Simulation summary

Calculations on Ge3Pb3C4 (R3m) with DFT (r2SCAN) yield a volume of 18.0 Å³/atom.
With DFT (r2SCAN), we obtain for InPd2Hf (P4/mmm, tetragonal) an elastic Debye temperature of 230.4 K. In experiments on InPd2Hf (Heusler, Fm-3m), the Debye temperature is 243 K (ceramic, calorimetric, specific heat).
Calculations on In4Al3As4P3 (R3m) (at 3 GPa) with DFT (r2SCAN) yield a change in volume of -3.873 %.
Calculations on GaInAg2GeO6 (C2, monoclinic) with DFT (r2SCAN) yield a formation energy of -1.42 eV/atom.
Calculations on Hf2Ca2S3O3 (Fmm2, orthorhombic) (lattice parameters set to Ca2Ti2S3O3 values) with GAM yield a mean electron effective mass of 0.57 m_e.
Calculations on MoN (Pnma, orthorhombic) with PBEsol+DMFT yield a largest lasting moment of a d shell in the paramagnet of 0.086 μB, a largest instantaneous moment of a d shell of 1.654 μB and a mass enhancement of the quasiparticles of 1.118.
Calculations on TiNb2Ca3O9 (P-3m1, trigonal) with MACE-MPA-0 (machine-learned potential) (remark: without LO-TO splitting) yield a highest zone-center phonon frequency of 726 cm-1.
Calculations on MnGe3Te4 (R-3m, rhombohedral) with N12 yield a formation energy of 0.02 eV/atom.